Simulation summary

With HSE12s, we obtain for monoclinic InGaSSe₂ (#9) a computed band gap of 2.19 eV. Calculations on Zn2GeSiSb4 (I-4) with HSE06 hybrid DFT yield a computed band gap of 0.74 eV. Calculations on hexagonal ZrPdP (#189) with optB86b-vdW yield a computed band gap of 0.00 eV. With HSE06 hybrid DFT, we obtain for wurtzite AlP (#186) (biaxially strained by +0.8% in the (0001) plane) a computed band gap of 2.67 eV. As measured, unstrained AlP (F-43m) has a band gap of 2.45 eV (300 K, indirect absorption edge). With DFT-LDA, we obtain for Ba2TiSnO6 (Fm-3m) a computed band gap of 3.13 eV. Calculations on orthorhombic ScV₅ (#65) (lattice fixed to that of ScMo₅) with HSE03+SOC yield a computed band gap of 0.00 eV. Calculations on KNaCu2Se2 (P-3m1) with WC yield a computed band gap of 0.00 eV. Calculations on orthorhombic Mg₆ZnSn (#38) with HSE06 hybrid DFT yield a computed band gap of 0.00 eV. With HSE06+D3(BJ), we obtain for rhombohedral La₃N₂ (#166) a computed band gap of 0.00 eV. With HISS, we obtain for tetragonal W₅Mo₄ (#139) a computed band gap of 0.00 eV. Calculations on tetragonal Mg₂ScCu (#139) with DFT (PBEsol) yield a computed band gap of 0.00 eV. With HSE06 hybrid DFT, we obtain for trigonal ZnSiN₂ (#156) (+0.75% [11-20] uniaxial strain) a computed band gap of 2.03 eV.